Calculated properties

Task: estimate the PBE0 result for Ruddlesden–Popper Sr3Ti2O7 in I4/mmm.
Answer: calculated least direct gap 4.50 eV

Q: What does r²SCAN+U give for cesium potassium manganese fluoride (Cs₂KMnF₆) in #225 (remark: in the listed cell's axes, as a mean over any domains of the calculated I4/mmm structure)?
A: The elastic constant C11 is 72.6 GPa, the elastic constant C12 is 22.4 GPa, the elastic constant C13 is 22.4 GPa, the elastic constant C33 is 72.6 GPa, the elastic constant C44 is 15.2 GPa and the elastic constant C66 is 15.2 GPa.

In experiments on KNiF3 (Pm-3m), the band gap is 6.2 eV (cubic perovskite, approximate value).
Q: What does PBE+U give for perovskite KNiF3 in Pm-3m?
A: The calculated least direct gap is 5.54 eV.

Task: estimate the HSE result for Cs2TeI6 in Fm-3m.
Answer: volume 47.9 Å³/atom

As measured, CsMnBr3 (P63/mmc) has an ordered moment of 3.5 μB (CsNiCl3 type, for Mn, 4.5 K).
Q: What does r²SCAN+rVV10 give for CsMnBr3 in P63/mmc?
A: The spin moment of Mn is 4.46 μB.

Experiment gives CrCuO2 (R-3m) a bulk modulus of 156.7 GPa (powder, high-pressure X-ray diffraction).
Task: estimate the RPBE result for delafossite CrCuO₂.
Answer: bulk modulus 139 GPa

In experiments on RuTi (Pm-3m), the formation enthalpy is -154 kJ/mol (by calorimetry).
Task: estimate the GGA-PBEsol result for B2 RuTi in #221.
Answer: formation energy -0.75 eV/atom

When Tl3AsSe3 (R3m) is measured, a = 9.8, c = 7.08 Å.
Task: estimate the PBE+D3 result for Tl₃AsSe₃ in #160.
Answer: lattice constant a 9.873 Å and lattice constant c 7.110 Å